First-principles data

BLYP run on TaSiC2 (P-4m2) (remark: doubtful: it includes the strain energy of another functional's geometry) finished: excess enthalpy over a mechanical mixture of F4̄3m SiC and F4̄3m TaC = 384.0 meV atom⁻¹
rev-vdW-DF2 run on YTe₃ (yttrium telluride) (Cmcm), free-standing 2D crystal, number of layers: 1 (remark: doubtful) finished: N(E) within ~0.2 eV of EF = 0.236 states/eV per atom
DFT (r2SCAN) run on WMo2 (Fmmm) finished: calculated band gap = 0.00 eV
DFT (PBEsol) run on Pt-Ag-Cu compound PtAgCu₂ (Pmm2) finished: isotropic aggregate VS = 1.842 km s⁻¹, Debye temperature from elastic constants = 258.9 K
DFT (LDA) run on MgScGaO₄ (magnesium scandium gallium oxide) (R3m), (112̄0) slab, d_slab = 8.2 Å (remark: doubtful: the cells may differ in a second way, such as a distortion that only some of them made, so their differences needn't come from the stated change) finished: electron affinity = 2.98 eV
r2SCAN+D3(BJ) run on MoS₂Se₂W (R3m), Br-for-S substitution (next to 3 W), 1 out of 8 finished: calculated maximum gap around the Fermi energy = 0.764 eV, calculated occupied-unoccupied gap = 0.000 eV [experiment: MoS2Se2W (alloy, P63/mmc): optical gap 1.74 eV (nanostructure, UV-Vis absorbance)]
DFT (PBE) run on Ge3Sn2SiN8 (Pm) finished: mean nearest-neighbour (NN) distance of silicon for a coordination number of 4 = 1.806 angstrom, mean nearest-neighbour (NN) distance of tin for a coordination number of 4 = 2.022 angstrom
DFT (PBEsol) run on ordered GaP₀.₄As₀.₆ (Cm), Si-for-Ga substitution (site 1 of 5), 1 out of 15 finished: a-axis length = 6.878 angstrom, unit cell dimension b = 3.941 angstrom, lattice parameter c = 16.14 angstrom, average distance from the dopant site to its 4 nearest neighbors = 2.337 angstrom, change in average atomic volume = 0.216 %
DFT (r2SCAN) run on antifluorite Mg₂Pb finished: a-axis length = 6.823 angstrom [experiment: a = 6.84 Å (fluorite type)]
PBE+D3(BJ) run on GeN₄SnZn₂ (Pc) finished: volume = 12.6 Å^3/atom
PBE+D3(BJ) run on NbSn₂S₆ (niobium tin sulfide) (P3̄m1) finished: N(E) within ~0.4 eV of EF = 0.227 states/eV per atom
DFT (PBEsol) run on MgAu₂TiGe₂ (magnesium gold titanium germanide) (R3m), (112̄0) slab, d_slab = 4.3 Å finished: specific surface energy = 1.20 J m⁻²
DFT (PBEsol) run on Pd5AlI2, Te substituting for I in a sheet, 1 in 8 finished: a-axis length = 4.018 angstrom, vertical distance between the top and bottom atoms = 7.218 angstrom, average distance from the dopant site to its 4 nearest neighbors = 2.611 angstrom, per-atom area change ΔA/A0 = -0.354 %
DFT (PBEsol) run on ordered Cd₀.₅Zn₀.₅O (R3m), (112̄0) slab, d_slab = 6.7 Å finished: specific surface energy = 0.75 J m⁻²
DFT (LDA) run on MgCd₂HgSe₄ (magnesium cadmium mercury selenide) (Pmm2) finished: volume = 27.2 Å^3/atom
DFT (PBE) run on SnGe2SeTe2 (Cm), (010) surface, 8.5 Å film finished: ionisation energy = 4.72 eV
DFT (PBE) run on CrGeTe2 (Pnnm) finished: volume = 25.5 Å^3/atom
PW91 run on ordered MgS₀.₂₅Se₀.₇₅ (R3m), Sb-for-Se substitution (site 1 of 3), 1 out of 12 (remark: doubtful: the moment doesn't fit the electron count, so bands are partly filled on this k-mesh) finished: net spin magnetic moment per cell = 0.778 Bohr magnetons, largest local magnetic moment (spin contribution) = 0.443 Bohr magnetons
HSE06@PBE run on ordered In₀.₅Ga₀.₅N (P3m1), (112̄0) slab, d_slab = 5.0 Å finished: ionisation energy = 6.12 eV
optB88-vdW run on NbSiC2 (P63mc) finished: N(E) within ~0.4 eV of EF = 0.408 states/eV per atom
DFT (PBE) run on AgCdSb3 (I4mm), sheet, 3 layers finished: N(E) within ~0.2 eV of EF = 0.466 states/eV per atom
DFT (PBE) run on ordered Si₀.₅Ge₀.₂₅Sn₀.₂₅ (R3m) finished: N(E) within ~0.4 eV of EF = 0.093 states/eV per atom
DFT (LDA) run on SrCaSi (strontium calcium silicide) (Pnma) finished: enthalpy of formation = -0.52 eV per atom
DFT (r2SCAN) run on ScAlN2 (P4/mmm), (110) surface, 12.9 Å film finished: ionisation energy = 3.75 eV
SevenNet-l3i5+D3(BJ) (machine-learned potential) run on α-Ge₃N₄, neutral O interstitial defect, 28-atom supercell, N-rich conditions finished: ΔEf = 0.98 eV
DFT (PBE) run on alpha-Ga₂O₃, (0001) slab, d_slab = 13.4 Å finished: ionisation energy = 6.98 eV
DFT (PBEsol) run on L11 PtCu (R-3m), neutral Cu-on-Pt antisite, 32-atom cell finished: mean radial shift ⟨Δr⟩ of the defect's first neighbours (negative if inward) = -0.026 angstrom, max. displacement of host atoms = 0.032 angstrom
DFT (r2SCAN) run on AsMnS₃, free-standing 2D crystal (remark: not the ground state; doubtful) finished: E_vac − EF = 4.87 eV
DFT (r2SCAN) run on Al₅As₄InP₂ (Pmm2), O-for-P substitution (next to 4 Al), 1 out of 4 finished: calculated maximum gap around the Fermi energy = 0.659 eV, calculated occupied-unoccupied gap = 0.000 eV
PET-OMat-S (machine-learned potential) run on ClCsHK (P4mm), Se-for-Cl substitution, 1 out of 8 finished: substitution energy E_sub = 2.43 eV
DFT (LDA) run on As₂GaIn₃Sb₂ (Pm) finished: N(E) within ~0.4 eV of EF = 0.390 states/eV per atom
PBE+D3(BJ) run on Br₂LuO₂Sc (P4mm), Se-for-Br substitution (8-fold site), 1 out of 8 finished: a-axis length = 3.679 angstrom, lattice parameter c = 8.152 angstrom, average distance from the dopant site to its 8 nearest neighbors = 3.035 angstrom, change in average atomic volume = -0.941 %